formula	space group	system	functional	remark	result	measured
SrMn2O4	Ama2	-	PBEsol	-	net spin moment 0.00 μ_B/atom	-
FeVO3(OH)	Pmn2_1	-	r²SCAN+U	-	net spin moment 0.00 μ_B/atom	-
NiPdSi	Pnma	spin polarisation off	r2SCAN	-	bulk modulus 203 GPa	-
Ni2SiO4	P-3	-	r²SCAN+U	the magnetic order is undecided	maximum local magnetic moment 1.68 μ_B; magnetization 0.00 T	Ni2SiO4 (Pnma): ordered moment = 2.03 μB (for Ni, 2 K, neutron powder diffraction)
NaOsMoO6	P3	-	r²SCAN+U, by a search for non-collinear orders	-	total magnetic moment allowing for noncollinear order 0.00 μB per formula unit	-
FeO	P-62m	-	r²SCAN+U	-	ΔH_f -1.33 eV atom⁻¹	FeO (Fm-3m): formation enthalpy = -272 kJ/mol, or -1.41 eV/atom
InBr	Fm-3m	-	r2SCAN	-	ΔH_f -0.71 eV atom⁻¹	InBr (Cmcm): formation enthalpy = -175.3 kJ/mol (298.15 K)
CsFeF3	C2/m	-	r²SCAN+U	-	maximum local magnetic moment 3.47 μ_B; magnetization 0.28 T; energy advantage of parallel spin alignment over the best alternative arrangement -14 meV per magnetic atom	CsFeF3 (6H, P63/mmc): saturation moment per atom = 0.28 μB
AgCdAs	Pnma	-	r2SCAN	-	net spin moment 0.00 μ_B/atom	-
Co3Cr5O12	R3	-	PBE	-	D_calc 5.58 g/cm³; E_hull (compound itself excluded from the hull) 29 meV atom⁻¹; cohesive energy per atom 5.26 eV atom⁻¹	-
Li4PdZnGe2	P-4m2	-	r2SCAN	-	ΔH_f -0.47 eV atom⁻¹	-
3R-NbS2	-	-	r2SCAN	the magnetic order is undecided	maximum local magnetic moment 0.46 μ_B; magnetization 0.16 T; abs(P(E_F)) 74 %; energy advantage of parallel spin alignment over the best alternative arrangement 2 meV per magnetic atom	-
GaI2Br	P2_1/c	-	r²SCAN+D4	-	lattice energy 96.4 kJ mol⁻¹	-
FeO(OH)	Imm2	-	r2SCAN	-	average volume per atom 11.3 A^3/atom	FeO(OH) (Cmc21): volume = 9.31 Å³/atom (diffraction)
YbFeB4	Cmmm	-	r2SCAN	-	average volume per atom 9.2 A^3/atom	-
Ba3CuIrO6	C2/c	-	r2SCAN	-	energy gain ΔE of the spin-spiral (SS) state vs. the lowest collinear state 1.3 meV per magnetic atom; spin rotation per unit length along the spiral propagation direction 242 ° per nm; modulation period of the spiral spin structure 15 Å; angular deviation δθ from collinearity for the nearest twisted spin pair in the magnetic spiral 68 °	-
LiMnCoNi	F-43m	-	PBE	-	D_calc 6.77 g/cm³; E_hull (compound itself excluded from the hull) 188 meV atom⁻¹; cohesive energy per atom 3.71 eV atom⁻¹; total density of states (TDOS) at E_F 1.33 per eV per atom	-
LiNiVF7	C2	element: Li	r²SCAN+U	-	energy above hull after full Li removal 80 meV atom⁻¹	-
Be2PdS3	P4_2/mmc	compare: mixture	LDA	-	theoretical LDA band gap 1.12 eV	-
Tl4PbSe3	I4/mcm	-	PBE	-	D_calc 8.76 g/cm³; E_hull (compound itself excluded from the hull) 30 meV atom⁻¹; cohesive energy per atom 2.75 eV atom⁻¹; total density of states (TDOS) at E_F 0.006 per eV per atom	Tl4PbSe3 (tetragonal, P4/ncc): density = 9.067 g/cm³ (calculated from lattice parameters, X-ray)
NaPdZr2F11	C2/m	-	r2SCAN	-	net spin moment 0.13 μ_B/atom	-
AuNbI6	C2/c	-	HSE06	-	theoretical lowest direct bandgap 1.38 eV	-
FeHfTaO6	P-42_1m	-	PBE	-	D_calc 7.96 g/cm³; E_hull (compound itself excluded from the hull) 43 meV atom⁻¹; cohesive energy per atom 6.81 eV atom⁻¹	-
Na3CaZnFe3O8	P-4	-	r2SCAN	-	theoretical lowest direct bandgap 2.54 eV	-
LiBiBeO3	P-1	-	HSE06	-	theoretical bandgap energy 3.96 eV	-
natisite-type Li2VSiO5	-	-	PBEsol	-	net spin moment 0.00 μ_B/atom	-
Rb3InTeI4	R3m	-	r2SCAN	-	theoretical lowest direct bandgap 2.41 eV	-
Mn2Fe3Ni9P7	P-6	-	r2SCAN	-	D_calc 7.15 g/cm³; E_hull (compound itself excluded from the hull) 28 meV atom⁻¹; cohesive energy per atom 4.59 eV atom⁻¹; total density of states (TDOS) at E_F 0.36 per eV per atom	-
ScReSi(10-10) surface	P-62m	-	r2SCAN	-	surface energy σ 2.29 J/m2	-
MnCr2V3O6(OH)6	P1	-	r2SCAN	-	ΔH_f -1.95 eV atom⁻¹	-
La4C2I5	Immm	-	r²SCAN+rVV10	-	D_calc 5.66 g/cm³; E_hull (compound itself excluded from the hull) 19 meV atom⁻¹; cohesive energy per atom 4.97 eV atom⁻¹; total density of states (TDOS) at E_F 0.18 per eV per atom	-
Ba2ThTiO6	Fm-3m	-	r2SCAN	-	average volume per atom 15.5 A^3/atom	-